DFT results

Ti3MoAl2 (P-3m1) by EAM (force field) => average volume per atom 17.7 Å3/atom
SiC (P3m1), -1% uniaxial strain along [1-100] by HSE06 => average volume per atom 10.2 Å3/atom [observed: unstrained SiC (R3m): volume = 10.33 Å³/atom (diffraction)]
B2 RhIn, +0.5% [111] uniaxial strain by r2SCAN+rVV10 => average volume per atom 16.4 Å3/atom [observed: unstrained RhIn (Pm-3m): volume = 16.32 Å³/atom (diffraction)]
W, -1.5% [110] uniaxial strain by MACE-MPA-0 (machine-learned potential) => average volume per atom 15.9 Å3/atom [observed: unstrained W (Im-3m): volume = 15.85 Å³/atom (diffraction)]
Ba2CaB2O6 (R-3m) by PBEsol => average volume per atom 13.6 Å3/atom [observed: Ba2CaB2O6 (C2/m): volume = 13.76 Å³/atom (diffraction)]
LaPdZn (Pnma), -2% uniaxial strain along [001] by SevenNet-l3i5 (machine-learned potential) => average volume per atom 22.0 Å3/atom
Na2AlScTe4 (P2/m) by HSE06 => average volume per atom 28.2 Å3/atom
monoclinic benzene (C6H6) (P21/c) by PET-OMat-S+D3(BJ) (machine-learned potential) => average volume per atom 9.3 Å3/atom [observed: volume = 9.30 Å³/atom (298 K, diffraction)]